intermetallic Co$_{3}$PtNi$_{2}$, (100) thin film, thickness t ≈ 11 Å (ordered-cell indices) | HISS | calculated band gap: 0.00 eV
Cs2GeBr3Cl2I (Cm) | r²SCAN | cell volume per atom: 35.8 Å3/atom
Ge$_{8}$S$_{3}$Se$_{3}$Te$_{2}$ (Cm, #8), isolated sheet, 1L | rVV10 | cleavage energy: 0.48 J/m^2
potassium selenide KSe (P$\bar{6}$2m, #189), neutral $\mathrm{V_{K}}$ (site 1 of 2), periodic cell with 36 atoms | r2SCAN+D3(BJ)-ATM (remark: doubtful: the moment doesn't fit the electron count, so bands are partly filled on this k-mesh) | net spin magnetisation per cell: 0.512 μ_B | largest local magnetic moment (spin contribution): 0.062 μ_B
Ga$_{2}$B$_{5}$P$_{6}$Sb (R3m, #160), neutral $\mathrm{V_{P}}$ (site 1 of 6), 42-site supercell, all Δμ = 0 relative to the elemental phases | DFT-LDA (remark: doubtful: it includes the strain energy of another functional's geometry) | formation energy: 2.80 eV
ZnCrPO$_{5}$ (P$\bar{1}$, #2), neutral $\mathrm{Li_{i}}$, periodic cell with 32 atoms | PBEsol+DMFT | highest long-lived on-site d-electron moment in the paramagnetic (PM) phase: 3.858 μ_B | maximum equal-time d-shell moment: 3.922 μ_B
Cd$_{5}$Se$_{3}$Te$_{2}$ (Cm, #8), $\mathrm{P_{Te}}$ (site 1 of 2), 1 in every 6 substituted | DFT-LDA (remark: doubtful: it includes the strain energy of another functional's geometry) | energy of substitution: 1.24 eV
rubidium palladium oxide Rb$_{2}$PdO$_{2}$ (Cmc2$_{1}$, #36), (010) surface plane, 22.3 Å thin film | WC (remark: doubtful: it includes the strain energy of another functional's geometry) | specific surface energy: 0.65 J/m^2
half-Heusler NbIrGe, neutral $\mathrm{Li_{i}}$, 24-site supercell, all Δμ = 0 relative to the elemental phases | PET-OMat-S (machine-learned potential) | formation energy: -0.41 eV
α-Zn$_{2}$SiO$_{4}$, $\mathrm{Mg_{Zn}}$ (site 2 of 2), 1 in every 12 substituted | HSE | calculated largest spacing between adjacent energy levels near the Fermi level: 4.921 eV | calculated energy of the lowest unoccupied state relative to the highest occupied state: 4.921 eV [measured: undoped Zn2SiO4 (willemite, R-3): band gap 5.4 eV]
silver gallium sulfide AgGaS$_{2}$ (P3m1, #156) | TPSS | cell volume per atom: 19.1 Å3/atom [measured: AgGaS2 (I-42d): volume 21.30 Å³/atom (diffraction)]
intermetallic ScAu$_{2}$Zn (Fm$\bar{3}$m, #225), $\mathrm{Y_{Sc}}$, 1 in every 8 substituted | SG4 | DOS near E$_{F}$ (about ±0.4 eV): 0.460 states/eV per atom